Calculated properties

According to r2SCAN+rVV10, monoclinic SnGeSe₂ in P2₁/m, #11 has a volume of 25.6 Å³ per atom.

At the PET-OMat-S (machine-learned potential) level, HfTiSi2 in Pmn21 shows a volume of 16.1 Å³ per atom.

At the r2SCAN level, monoclinic CSi₂N₄ in P2₁/m, #11 shows a volume of 9.0 Å³ per atom.

According to LDA, trigonal Ga₃PAsSb in P3m1, #156 has a volume of 23.1 Å³ per atom.

At the PET-OMat-S (machine-learned potential) level, Cd2Zn6SeS5Te2 in Cmm2 shows a volume of 24.3 Å³ per atom.

According to PET-OMat-S (machine-learned potential), hexagonal LaNi₄Zn in P-6m2, #187 has a volume of 14.8 Å³ per atom.

At the PET-OMat-S (machine-learned potential) level, Li₆VCl₈ Suzuki phase shows a volume of 18.3 Å³ per atom. As measured, Li6VCl8 (Fm-3m) has a volume of 18.18 Å³/atom (diffraction).

According to PBE, orthorhombic Si₂CGe in Pmc2₁, #26 has a volume of 15.3 Å³ per atom.

According to rev-vdW-DF2, monoclinic Ge₂SeTe in P2₁/m, #11 has a volume of 25.6 Å³ per atom.

According to CHGNet 0.3.0 (machine-learned potential), epsilon-FeSi-type nickel monosilicide has a volume of 11.5 Å³ per atom. As measured, NiSi (Pnma) has a volume of 12.10 Å³/atom (diffraction).

According to PET-MAD-S 1.6 (machine-learned potential), rhombohedral Li₇Au₂N₃ in R-3m, #166 has a volume of 11.5 Å³ per atom.

At the rev-vdW-DF2 level, Al4AsP3 in P-43m shows a volume of 21.4 Å³ per atom.

According to PET-OMat-S (machine-learned potential), orthorhombic TaNbBi₂ in Imm2, #44 has a volume of 23.3 Å³ per atom.

According to rev-vdW-DF2, hexagonal boron phosphide (BP) in P6₃/mmc, #194 has a volume of 16.0 Å³ per atom. Experimentally, BP (F-43m) has a volume of 11.77 Å³/atom (diffraction).

According to PET-OMat-S (machine-learned potential), tetragonal CsTl₃Sn₂Cl₁₂ in P-4m2, #115 has a volume of 31.2 Å³ per atom.

According to PET-OMat-S (machine-learned potential), rhombohedral Pt₃Sn in R-3m, #166 has a volume of 16.7 Å³ per atom. Experimentally, Pt3Sn (Pm-3m) has a volume of 16.00 Å³/atom (diffraction).

According to PET-OMat-S (machine-learned potential), Sc2Co2SnSi in Fmm2 has a volume of 16.4 Å³ per atom.

According to PBE, BiSbO4 in Cmmm has a volume of 14.8 Å³ per atom. Measurements on BiSbO4 (C2/c) find a volume of 12.86 Å³/atom (293 K, diffraction).

According to PBEsol, W3Mo2 in Fmmm has a volume of 15.5 Å³ per atom.

At the PET-OMAD-S (machine-learned potential) level, GaBAl6N8 in Cm shows a volume of 10.0 Å³ per atom.

At the r2SCAN level, tetragonal niobium phosphide (NbP) in I4₁md, #109 shows a volume of 16.0 Å³ per atom.

According to r2SCAN, ZrOSe in P4/nmm has a volume of 15.0 Å³ per atom.

At the PBE level, orthorhombic Al₃SbAs₂ in Cmc2₁, #36 shows a volume of 25.6 Å³ per atom.

According to PBEsol, monoclinic Ti₃TaNi₂Al₆ in P2/m, #10 has a volume of 14.6 Å³ per atom.